Computed values

## InScSe3 in P3m1, #156
PBE+D3(BJ) results
computed band gap Eg: 1.03 eV

## BiO3Sc in P3m1, #156
SevenNet-l3i5+D3(BJ) (machine-learned potential) results
volume: 13.3 A^3/atom
measured: BiO3Sc (C2): volume = 13.73 Å³/atom (diffraction)